DFT results

crystal  symmetry  system  theory  result  observed
face-centered cubic Mo  -  -  PBEsol  density of states within about 0.2 eV of the Fermi energy 1.254 states/eV per atom; mean magnitude of the group velocity on the Fermi surface 5.622 10⁵ m/s  -
orthorhombic CdPb2S2Se  Imm2, #44  +1.5% shear strain between [001] and [100]  DD-r2SCANH+SOC  calculated smallest valence-to-conduction band gap at the same k-point 1.074 eV  -
MnAgCuAl  F-43m  -  LDA  magnetic moment 0.88 Bohr magnetons per atom  -
orthorhombic Pd6Fe2V  Fmmm, #69  -  PBEsol+DMFT  largest long-lived d-shell local moment in the paramagnetic state 2.592 Bohr magnetons; maximum short-time (τ = 0) d-shell moment 2.801 Bohr magnetons  -
monoclinic VTaS4  C2/m, #12  -  rVV10  magnetic moment 0.28 Bohr magnetons per atom  -
tetragonal Bi2NiRuTi2  I-42d, #122  -  MACE-MPA-0 (machine-learned potential)  ΔH_f -0.25 eV/atom  -
trigonal SiC  P3m1, #156  -1% biaxial strain in the (11-20) plane  HSE06  calculated E_g 2.52 eV  unstrained SiC (6-layer polytype, P63mc): band gap = 3.02 eV (an indirect gap, less the exciton's binding energy, at 4.2 K, by photoluminescence)
hexagonal Mg5Cd  P-62m, #189  -  BEEF-vdW  cell volume per atom 22.5 Å3/atom  -
RbLiHgTe2  I-4m2  on the lattice of CsLiHgTe2  HSE06  calculated smallest valence-to-conduction band gap at the same k-point 1.403 eV  -
YLa2O4Cl  P4/mmm  -  PBEsol  lowest optical-branch frequency at the BZ center (negative for an imaginary mode) 33.00 1/cm  -
MoRu2Ni  P4/mmm  -  rSCAN  density of states within about 0.2 eV of the Fermi energy 0.644 states/eV per atom; mean magnitude of the group velocity on the Fermi surface 4.711 10⁵ m/s  -
Ta2Nb2MoP5  P-6m2  -2.25% uniaxial strain along [11-20]  PBEsol  cell volume per atom 15.1 Å3/atom  -